Calculated properties

formula, space group, case, functional, theoretical energy gap [eV], experiment
Be3AlPBi2, P-6m2, at 4 GPa, RPBE, 0.00, -
TiSiO4, Cmmm, -, GW (G₀W₀@PBE), 2.70, -
rock-salt HfC, -, under biaxial strain of -1% in the (001) plane, PBE, 0.00, -
CsKH2F4, I422, under biaxial strain of +1.6% in the (001) plane, GLLB-SC, 12.11, -
SnO, Pmn21, -1% [001] uniaxial strain, HSE06+D3(BJ), 2.01, unstrained SnO (P4/nmm): band gap 0.7 eV
CdPO3, R3, -1.2% [0001] uniaxial strain, PBE, 1.35, -
Cr2FeRuN, P4/mmm, "(110) plane strained biaxially by +2%, remaining dimensions unchanged", r²SCAN+rVV10, 0.00, -
Sr6SnPbO2, Fm-3m, -, PBE, 0.00, -
TaNb2Bi3, Cm, -, r²SCAN, 0.00, -
SnSi3Ge4, P-43m, -, r²SCAN+rVV10, 0.48, -
ScGaAl2N4, Cm, -, HSE06, 4.34, -
NbTi2Mo3N6, P3m1, -, BLYP, 0.00, -
hexagonal BN, -, "(0001) plane strained biaxially by +1.5%, remaining dimensions unchanged", GLLB-SC, 6.19, "unstrained BN (h-BN, P63/mmc): band gap 5.97 eV (approximate)"
Bi5Sb3, R3m, at 3 GPa, r²SCAN, 0.00, -
Hg2Mg4Se5Te, P3m1, -, HSE06, 0.58, -
AlBNP, P3m1, "(0001) plane strained biaxially by -3%, remaining dimensions unchanged", HSE06@PBE, 1.50, -
Ni2In-type Mn2Sn, P63/mmc, -, revTPSS, 0.00, -
Pt4Tl2Bi3I3, -, two-dimensional structure, HSE06@PBE, 1.76, -
ZnSiN2, P3m1, external pressure of 3 GPa, PBE, 0.70, -
TiSiC2, P3m1, -, GW (G₀W₀@PBE), 1.66, -
BaPbTi2O6, Pmm2, -1% [001] uniaxial strain, PBE, 2.03, -
GaAl2Sb3, P3m1, -, HSE06@PBE, 1.13, -
In3GaBr3, Pm-3m, -, PBE, 0.00, -
Ca3Hf3Al2C2, P-4m2, +1% [110] uniaxial strain, RPBE, 0.00, -